Al₂V₈C₃N₃ in P3m1 by PET-OMat-S (machine-learned potential) → min. optical phonon freq. at Γ (imag. as negative) 67.21 cm^-1
zinc blende ZnO by vdW-DF → formation energy per atom -1.69 eV/atom [experiment: ZnO (zincite, P63mc): formation enthalpy -348 kJ/mol (298 K)]
titanium germanide (TiGe) in F4̄3m by r²SCAN → cell volume per atom 24.7 Å³ per atom
WMo3 in R-3m by r²SCAN → cell volume per atom 15.8 Å³ per atom
ordered Al₁.₇₅In₀.₂₅NP in Cm, +3% (010) biaxial strain, out-of-plane dimension fixed by LDA (remark: doubtful: the gap is so narrow that the bands may be crossed or inverted) → calculated band gap 0.04 eV
w-boron nitride, uniaxially strained by +3% along [0001] by non-SCC DFTB (tight binding) → m_e* 0.54 m₀
lithium manganese nickel oxide (Li₃Mn₄NiO₈) in C2/m by PBE+U → unit-cell edge length a 10.28 Å, b-axis lattice constant 6.106 Å, c 6.116 Å, conventional unit cell angle β 126.4 °
WFeB in Fmmm by r²SCAN → magnetic moment 0.00 μB/atom
strontium nickel chromium oxide (Sr₅Ni₂Cr₃O₁₄) in C2/m by r²SCAN → magnetic moment 0.17 μB/atom
ScIn3O6 in R3, -2% uniaxial strain along [0001] by MACE-MPA-0 (machine-learned potential) → cell volume per atom 12.8 Å³ per atom
Sn₃ZrS₄Se₄ in P3m1 by PET-MAD-S 1.6+D3(BJ) (machine-learned potential) → second-order elastic constant C44 11.35 GPa
barium hafnium lead oxide (Ba₃HfPb₂O₉) in P4/mmm, at 3 GPa by GGA-PBE → calculated band gap 0.00 eV
ordered Hf₀.₂₅Ti₀.₇₅O₂ in C2/m, -1% (100) biaxial strain by GFN1-xTB (tight binding) → harmonic average of the effective mass of holes over crystal directions 0.821 m₀, E(ε) − E(0) 1.450 meV/atom, mean in-plane stress (negative in compression) -2.372 GPa
PbTiO₃ (PTO) in Amm2, +1.5% (001) biaxial strain, out-of-plane dimension fixed by SevenNet-l3i5 (machine-learned potential) (remark: without LO-TO splitting) → highest optical phonon frequency at Γ 582 cm^-1 [experiment: unstrained PbTiO3 (tetragonal perovskite, P4mm): highest zone-centre phonon 626.8 cm⁻¹ (ceramic, 300 K, unpolarised Raman)]
BiAlO3 in R3m, +3% biaxial strain in the (0001) plane, other dimensions held by mBJ → m_e* 0.40 m₀
calcium manganese oxide (CaMn₄O₈) in R3̄m, +1% (0001) biaxial strain, out-of-plane dimension fixed by GGA-PBE → magnetic moment 0.77 μB/atom